Computed values

orthorhombic Y3CSe2 (space group No. 71) | DFT (r2SCAN) | Y 4d partial density of states at the Fermi level per eV per Y atom: 0.47 | C 2p partial density of states at the Fermi level per eV per C atom: 0.080 | Se 4p partial density of states at the Fermi level per eV per Se atom: 0.055
monoclinic RbCaCuCl4 (space group No. 11) | r2SCAN+rVV10 | calculated bandgap energy: 3.12 eV
hexagonal CaCuBi (space group No. 194) | r2SCAN+rVV10 | average QTAIM charge of Ca: 1.42 e | average QTAIM charge of Cu: -0.28 e | average QTAIM charge of Bi: -1.13 e
orthorhombic ordered K0.25Na0.75F (space group No. 65) | hybrid DFT (HSE06) | calculated smallest direct gap: 8.22 eV | calculated band-gap energy (incl. SOC): 8.21 eV
tetragonal FeCo2InC (space group No. 123) | DFT (r2SCAN) | logarithmic volume derivative of the magnetic moment: 1.35 | bulk modulus B: 189 GPa
monoclinic CuAs2F8 (space group No. 12) | r2SCAN+rVV10 (remark: elastically unstable) | stiffness matrix element C44: -1.0 GPa | stiffness matrix element C55: 19.6 GPa | stiffness matrix element C66: -2.8 GPa | stiffness matrix element C15: -0.3 GPa | stiffness matrix element C25: 7.7 GPa | stiffness matrix element C35: 0.8 GPa
tetragonal MnNi2Pd (space group No. 123) | DFT (r2SCAN) | average imaginary part of the interband relative permittivity (800–2500 nm): 27
tetragonal ScIn (space group No. 123) | DFT (r2SCAN) | Sc–In nearest-neighbor distance: 3.14 Å
Ca4Sb2S (space group I4/mmm) | hybrid DFT (HSE06) | calculated smallest direct gap: 1.77 eV | calculated band-gap energy (incl. SOC): 1.30 eV | calculated SOC-corrected minimum direct gap: 1.62 eV
C15H18O2 (space group P-1) | r2SCAN+rVV10 | H–O nearest-neighbor distance: 1.01 Å | C–H nearest-neighbor distance: 1.08 Å | C–O nearest-neighbor distance: 1.24 Å | smallest carbon–carbon separation d_min: 1.35 Å
Tb3WO6(BO3) (space group P63) | DFT (r2SCAN) | energy separation between the two highest valence bands: 0.00 eV
K2SnTe3 (space group Cmce) | r2SCAN+rVV10 shifted to the HSE06 gap | real part of the refractive index for E ∥ a at 589 nm: 3.86 | refractive index at 589 nm for light polarized along b: 3.61 | refractive index for 589 nm light polarised parallel to the c-axis: 3.64
monoclinic FeH2P3O10 (space group No. 14) | r2SCAN+U | per-atom electron population of the occupied O(2p) states: 5.0 | normalized first moment of the occupied O 2p projected density of states about the VBM: -3.01 eV
NpO2(SO4) (space group P21/c) | hybrid DFT (HSE06) | max abs(m) in Np atomic spheres: 0.78 Bohr magnetons
monoclinic Mg3In4Ga (space group No. 12) | DFT (r2SCAN) | optical dielectric constant (real part, 633 nm): -30 | imaginary part of the dielectric constant at a wavelength of 633 nm: 22
orthorhombic SrAg2GeTe4 (space group No. 23) | r2SCAN+rVV10 | Ge–Te nearest-neighbor distance: 2.60 Å | Ag–Te nearest-neighbor distance: 2.74 Å | Sr–Te nearest-neighbor distance: 3.49 Å
tetragonal Y2RuAl (space group No. 123), Ru-99 Mossbauer data | DFT (r2SCAN) | ruthenium isomer shift referenced to metallic ruthenium: -0.13 mm/s | eQV_zz(Ru): 0.23 mm/s | zz component of the Ru electric-field-gradient tensor in its principal axis system: 2.91 ×10²¹ V/m² | quadrupole asymmetry parameter for ruthenium: 0.00
triclinic C16H22O10Pb2 (space group No. 2) | r2SCAN shifted to the HSE06 gap + spin-orbit coupling | refractive index n (λ → ∞): 1.73 | high-frequency relative permittivity: 3.00 | refractive index n (λ = 589 nm): 1.77 | birefringence in the long-wavelength limit: 0.142 | optical anisotropy Δn (589 nm): 0.155 | V-number: 28
Na2CaMg(PO4)2 (space group P21/c) | DFT (r2SCAN) | mean atomic volume: 11.3 Å3/atom; vs measured: volume = 11.32 Å³/atom (diffraction)
cubic Cs2CaGeBr6 (space group No. 225) | r2SCAN+rVV10 | Ge–Br nearest-neighbor distance: 2.76 Å | Ca–Br nearest-neighbor distance: 2.83 Å | Cs–Br nearest-neighbor distance: 3.96 Å
tetragonal FeZn2Al (space group No. 139) | DFT (r2SCAN) | bare Drude plasma energy: 3.28 eV | smallest principal Drude plasma energy ħω_p: 3.11 eV | lowest bulk plasmon energy: 15.55 eV | percentage of solar radiation absorbed by an opaque slab: 44 % | luminous transmittance T_lum for a 10 nm thin film: 14 % | energy width ΔE of the hyperbolic window: 0.00 eV
hexagonal LaRh2Cu3 (space group No. 191) | DFT (r2SCAN) | stiffness matrix element C11: 164 GPa | stiffness matrix element C12: 125 GPa | stiffness matrix element C13: 99.4 GPa | stiffness matrix element C33: 247 GPa | stiffness matrix element C44: 54.2 GPa
Zr2Cu2Sn (space group Cmmm) | DFT (r2SCAN) | Zr 4d partial density of states at the Fermi level per eV per Zr atom: 1.28 | Cu 3d partial density of states at the Fermi level per eV per Cu atom: 0.19 | Sn 5s partial density of states at the Fermi level per eV per Sn atom: 0.030 | Sn 5p partial density of states at the Fermi level per eV per Sn atom: 0.28
Ca3N2 (space group R-3c) | r2SCAN shifted to the HSE06 gap | calculated onset–gap separation (E_onset − E_gap): 0.14 eV | optical absorption edge at 10 μm⁻¹ (direct transitions only): 2.77 eV | direct optical absorption coefficient α at λ = 589 nm: 4.1 per μm | limiting efficiency of a 0.5-micrometre-thick solar cell based on the direct absorption spectrum: 23.4 %
Nd3Rh4Sn13 (space group Pm-3n) | DFT (r2SCAN) | Nd 5d partial density of states at the Fermi level per eV per Nd atom: 0.40 | Rh 4d partial density of states at the Fermi level per eV per Rh atom: 0.21 | Sn 5s partial density of states at the Fermi level per eV per Sn atom: 0.042 | Sn 5p partial density of states at the Fermi level per eV per Sn atom: 0.25
cubic Cs2SbBr6Cl (space group No. 225) | r2SCAN+rVV10 | avg. Bader vol. (Cs): 42.3 Å³ | avg. Bader vol. (Sb): 16.2 Å³ | avg. Bader vol. (Br): 38.4 Å³ | avg. Bader vol. (Cl): 27.7 Å³
hexagonal Fe3InGe2 (space group No. 191) | DFT (r2SCAN) | CIELAB lightness: 79 | a*: -2 | b* value: 6 | C*ab: 6
orthorhombic SrMg2WN4 (space group No. 31) | DFT (r2SCAN) | W–N nearest-neighbor distance: 1.86 Å | Mg–N nearest-neighbor distance: 2.08 Å | Sr–N nearest-neighbor distance: 2.47 Å
rhombohedral SrFeF6 (space group No. 166) | r2SCAN+U | μ_Fe: 3.52 Bohr magnetons
hexagonal K3GdSi2O7 (space group No. 193) | DFT (r2SCAN) | energy separation between the spin-up and spin-down valence band maxima: 0.03 eV | spin splitting between the conduction band edges: 0.01 eV
CaCo2P2 (space group I4/mmm) | DFT (r2SCAN) | Ca 3d partial density of states at the Fermi level per eV per Ca atom: 0.27 | Co 3d partial density of states at the Fermi level per eV per Co atom: 0.60 | P 3p partial density of states at the Fermi level per eV per P atom: 0.23
tetragonal Sr2MgAu3As4 (space group No. 115) | DFT (r2SCAN) | ħω_p: 3.97 eV | rms electron group velocity at EF: 9.69 ×10⁵ m/s | ρλ: 30.7 ×10⁻¹⁶ Ω m² | smallest intraband plasma frequency: 1.71 eV | highest plasma frequency ωp in any direction: 4.71 eV | best-axis ρλ: 21.8 ×10⁻¹⁶ Ω m²